DFT results

r2SCAN run on B19 TiAu [Pmma] finished: density of states N(E) averaged over approximately E_F ± 0.4 eV = 0.744 states/eV per atom, spin polarisation of the electronic states near the Fermi level = 19.50 %, maximum local spin moment = 0.999 μ_B [measured: ordered moment = 0.15 μB (orthorhombic Pmma, for Ti, neutron diffraction)]
SCAN run on YbPtPb2 [P4/mmm] finished: density of states N(E) averaged over approximately E_F ± 0.4 eV = 0.415 states/eV per atom
rSCAN run on HfPd [P4/nmm, no. 129] (remark: doubtful: the average over energy may be far from the value at the Fermi level itself, and can even change the other way) finished: density of states N(E) averaged over approximately E_F ± 0.4 eV = 0.851 states/eV per atom
TASK run on La2Ir2Zn [Immm] finished: density of states N(E) averaged over approximately E_F ± 0.4 eV = 0.530 states/eV per atom
PBEsol run on Pt2CuAl3 [Cmmm, no. 65] finished: density of states N(E) averaged over approximately E_F ± 0.4 eV = 0.234 states/eV per atom
PBEsol run on ordered NiZr0.5Ti0.5 [C2/m, no. 12], 2/2 SL finished: density of states N(E) averaged over approximately E_F ± 0.4 eV = 0.856 states/eV per atom
LDA run on VCr2 [I4/mmm, no. 139] finished: density of states N(E) averaged over approximately E_F ± 0.4 eV = 0.626 states/eV per atom
HISS run on Ti2AgAu [Pmm2, no. 25], 1/1 SL finished: density of states N(E) averaged over approximately E_F ± 0.4 eV = 0.509 states/eV per atom, spin polarisation of the electronic states near the Fermi level = -3.73 %, maximum local spin moment = 1.373 μ_B
LDA run on Ti2Ir2SiGe [P-6m2] finished: density of states N(E) averaged over approximately E_F ± 0.4 eV = 0.648 states/eV per atom
PBEsol run on Mo4Co2CuNi [Pmm2], 2 + 2 superlattice finished: density of states N(E) averaged over approximately E_F ± 0.4 eV = 0.833 states/eV per atom
HSE06 run on CoIrAl2 [P4/mmm, no. 123], 3/3 SL finished: density of states N(E) averaged over approximately E_F ± 0.4 eV = 0.192 states/eV per atom, spin polarisation of the electronic states near the Fermi level = 13.22 %, maximum local spin moment = 0.988 μ_B
LDA run on Li2RuIrNi2Ga2 [P-4m2, no. 115], 2/2 SL finished: density of states N(E) averaged over approximately E_F ± 0.4 eV = 0.653 states/eV per atom
PBEsol run on ordered Ba0.5Sr0.5Zn2Bi2 [Pmmn, no. 59], 2/2 SL (remark: doubtful: the k-mesh, or the interpolation on it, may be too coarse) finished: density of states N(E) averaged over approximately E_F ± 0.4 eV = 0.302 states/eV per atom
PBEsol run on Pt3Cu2 [R-3m, no. 166] finished: density of states N(E) averaged over approximately E_F ± 0.4 eV = 0.819 states/eV per atom, G_Hill = 79.88 GPa, Young's modulus E in the Hill approximation = 215.5 GPa, elastic stiffness coefficient c11 = 408.4 GPa, elastic stiffness coefficient c12 = 176.2 GPa, elastic stiffness coefficient c13 = 158.6 GPa
PBEsol run on CoCu3 [I4/mmm] finished: density of states N(E) averaged over approximately E_F ± 0.4 eV = 1.040 states/eV per atom, spin polarisation of the electronic states near the Fermi level = -68.34 %, maximum local spin moment = 1.370 μ_B
PBEsol run on Rh2CoAl3 [Cmmm] finished: density of states N(E) averaged over approximately E_F ± 0.4 eV = 0.401 states/eV per atom
PBEsol run on ordered Ta0.5Nb0.5N [Pmm2, no. 25], 2/2 SL finished: density of states N(E) averaged over approximately E_F ± 0.4 eV = 0.138 states/eV per atom
mTASK run on Zr3GaC [Cmcm, no. 63] finished: density of states N(E) averaged over approximately E_F ± 0.4 eV = 0.537 states/eV per atom
r2SCAN run on NbVReMoB4 [Cm, no. 8], 1/1 SL finished: density of states N(E) averaged over approximately E_F ± 0.4 eV = 0.418 states/eV per atom
r2SCAN run on orthorhombic RuB2 finished: density of states N(E) averaged over approximately E_F ± 0.4 eV = 0.228 states/eV per atom
r2SCAN+SOC run on MgHfZrIn [Pmmm, no. 47], 2/2 SL finished: density of states N(E) averaged over approximately E_F ± 0.4 eV = 0.765 states/eV per atom
vdW-DF-cx run on NbCrN [P4/nmm, no. 129] finished: density of states N(E) averaged over approximately E_F ± 0.4 eV = 0.384 states/eV per atom
MS2 run on Lu3AlO [Pm-3m, no. 221] finished: density of states N(E) averaged over approximately E_F ± 0.4 eV = 0.625 states/eV per atom
r2SCAN+D3(BJ)-ATM run on Ta2W [P4/mmm, no. 123] finished: density of states N(E) averaged over approximately E_F ± 0.4 eV = 0.893 states/eV per atom